La4Ti3O12 [R-3], +1.5% biaxial strain in the (0001) plane; DFT-HSE06; calculated band gap 4.43 eV [observed: unstrained La4Ti3O12 (R-3): band gap = 3.95 eV (powder, diffuse reflectance onset)]
BaNi₃Ga₂ [P6/mmm, No. 191]; PBEsol+DMFT; calculated band gap 0.00 eV
Al₂Ga₂N₃P [Cm, No. 8]; HISS; calculated band gap 1.71 eV
LiTiNO [P6̄m2, No. 187]; DFT-PBEsol; calculated band gap 0.63 eV
Ta₂CN [P3m1, No. 156], biaxially strained by -3% in the (0001) plane, cell otherwise fixed; optPBE-vdW; calculated band gap 0.00 eV
Sr₂AuSb [Amm2, No. 38]; MN12-SX; calculated band gap 0.27 eV
hafnium(IV) silicate [P6₃mc, No. 186]; DFT-HSE06; calculated band gap 6.31 eV [observed: HfSiO4 (amorphous): band gap = 6.0 eV]
Y₄Ga₂Al [R3̄m, No. 166]; DFT-PBEsol; calculated band gap 0.00 eV
Y₂ScInN₄ [P4/mmm, No. 123], +1.5% (001) biaxial strain; HSEsol; calculated band gap 0.44 eV
Ta₂HfAsP₂ [Amm2, No. 38]; mBEEF; calculated band gap 0.00 eV
MgHgTe₂ [P4̄m2, No. 115], +0.5% (001) biaxial strain; B3LYP+SOC; calculated band gap 1.21 eV
In₂GaAlP₄ [Cm, No. 8], -2.4% (100) biaxial strain; GW (G0W0 from HSE06); calculated band gap 1.83 eV [observed: unstrained Al0.25Ga0.25In0.5P (alloy, F-43m): band gap = 2.25 eV (disordered alloy, at direct-indirect crossover composition)]
Rb₄HClBr₂ [P2/m, No. 10], -2% strain applied along the [001] axis; DD-r²SCANH; calculated band gap 6.46 eV
B₂NP [P4̄m2, No. 115], -1.5% (110) biaxial strain; RS-DDH; calculated band gap 1.87 eV
Sr₂RhAl [R3m, No. 160]; r²SCAN+D3(BJ)-ATM+SOC; calculated band gap 0.00 eV
CdZnGeO₄ [Imma, No. 74]; DFT-HSE06; calculated band gap 2.37 eV
Zr₂PdSb₃ [P4̄m2, No. 115], +1.5% (001) biaxial strain; DFT-r2SCAN; calculated band gap 0.00 eV
dicopper selenide [Pn3̄m, No. 224]; r²SCAN0; calculated band gap 3.84 eV [observed: Cu2Se (phase not stated): band gap = 1.4 eV]
sodium metagallate [I4̄2d, No. 122]; WC; calculated band gap 2.69 eV
L12 Ni3Sn [Pm-3m], -1.5% biaxial strain in the (001) plane; DFT-HSE06; calculated band gap 0.00 eV [observed: unstrained Ni3Sn (P63/mmc): band gap = 0 eV (metallic, no gap)]
LiC₂O₂ [C2/m, No. 12], -1% (010) biaxial strain; DFT-r2SCAN; calculated band gap 2.53 eV
Li2InGaS4 [I-4]; SCAN0; calculated band gap 4.64 eV
In₂Ge₂S₇ [Fd3̄m, No. 227]; DFT-HSE06; calculated band gap 0.00 eV
LiRuF₆ [R3̄, No. 148]; DFT-HSE06; calculated band gap 3.60 eV